Calculated properties

monoclinic KClO3 (P21/m) by r2SCAN → volume 17.0 Å³/atom [measured: volume = 17.05 Å³/atom (diffraction)]